First-principles data

When cubic K2NaBi [F-43m] is calculated with HSE06, the calculated E_gap is 0.58 eV.
When tetragonal Ag3Pt [I4/mmm] is calculated with rMS-RPBEl, the calculated E_gap is 0.00 eV.
We ran ωB97X on rhombohedral ZnSiN2 [R3m] (under biaxial strain of -1% in the (10-10) plane) and found that its calculated E_gap is 7.28 eV.
We ran CAM-B3LYP on trigonal Mg4Zn2S3Se3 [P3m1] and found that its calculated E_gap is 5.96 eV.
We ran vdW-DF2 on AgCuHgSnS4 [I-4] (+1.5% biaxial strain in the (100) plane, other dimensions held) and found that its calculated E_gap is 0.00 eV.
We ran GLLB-SC on trigonal Li2TiN2 [P-3m1] and found that its calculated E_gap is 2.06 eV.
We ran HSE12s on cubic LiGaGe [F-43m] and found that its calculated E_gap is 0.38 eV.
When tetragonal Ba2CdWO6 [I4/m] (pressurized to 2 GPa) is calculated with HSE06, the calculated E_gap is 4.70 eV.
When cubic MgTiRhAl [F-43m] is calculated with PBEsol, the calculated E_gap is 0.76 eV.
We ran HSE12+SOC on monoclinic YB2 [C2/m] (lattice parameters set to YC2 values) and found that its calculated E_gap is 0.00 eV. Experimentally, unstrained YB2 (P6/mmm) has a band gap of 0 eV (metallic, no gap).
When pyrite-type SiP2 [Pa-3] is calculated with HSE06, the calculated E_gap is 0.00 eV. Experimentally, SiP2 (Pnma) has an optical gap of 2.06 eV (5.5 K, A-exciton photoluminescence).
When rhombohedral MgCd3SSe3 [R3m] (under biaxial strain of +2% in the (0001) plane) is calculated with TASK, the calculated E_gap is 2.38 eV.
We ran HSE06 on MgSiO3 ilmenite and found that its calculated E_gap is 8.19 eV. Experimentally, MgSiO3 (enstatite, Pbca) has a band gap of 8.8 eV (300 K, normal-incidence specular reflectance).
When orthorhombic Ga2AlAs3 [Cmc21] is calculated with evGW0@PBEsol, the calculated E_gap is 1.64 eV.
We ran PBEsol on monoclinic Y4AsSbBi2 [P2/m] and found that its calculated E_gap is 0.00 eV.
When GaAl5P6 [Pmm2] is calculated with r2SCAN, the calculated E_gap is 1.89 eV.